Computed values

Ba2GaSe4 (P21/c) was studied in AM05, where its formation energy per atom equals -1.4 eV per atom. Eu3Sb4S9 (Pnma) was studied in r²SCAN+D3, where its formation energy per atom equals -1.2 eV per atom. When NiS (R3m) is measured, the formation enthalpy is -82 kJ/mol, or -0.425 eV/atom (millerite, 298.15 K). Within r²SCAN0, millerite (nickel sulphide) is found to have a formation energy per atom of -0.7 eV per atom. When AlO(OH) (boehmite, Cmcm) is measured, the formation enthalpy is -2.566 eV/atom (298.15 K). aluminium oxide hydroxide (Pmn21) was studied in rev-vdW-DF2, where its formation energy per atom equals -2.4 eV per atom. 2D layered perovskite caesium antimony iodide was studied in r²SCAN+D3, where its formation energy per atom equals -1.0 eV per atom. When BiCu3S3 (P212121) is measured, the formation enthalpy is -209.9 kJ/mol (298 K, EMF). Within r²SCAN+rVV10, BiCu3S3 (P212121) is found to have a formation energy per atom of -0.3 eV per atom. In the lab, Pb3O4 (P42/mbc) shows a formation enthalpy of -171.7 kcal/mol (red lead, 298 K). Pb3O4 (P42/mbc) was studied in HSEsol, where its formation energy per atom equals -1.0 eV per atom. SnGeS3 (P21/c) was studied in r²SCAN+rVV10, where its formation energy per atom equals -0.5 eV per atom. When PbTe (Fm-3m) is measured, the formation enthalpy is -70.6 kJ/mol (at 298 K). rock-salt lead monotelluride was studied in vdW-DF-cx, where its formation energy per atom equals -0.4 eV per atom. KEuPSe4 (P21/m) was studied in r²SCAN+D3, where its formation energy per atom equals -1.2 eV per atom. Experimentally, ThO2 (Fm-3m) has a formation enthalpy of -1228 kJ/mol (298 K). Within rev-vdW-DF2, fluorite thorium(IV) oxide is found to have a formation energy per atom of -4.1 eV per atom. Within rev-vdW-DF2, B20 RuGe is found to have a formation energy per atom of -0.2 eV per atom.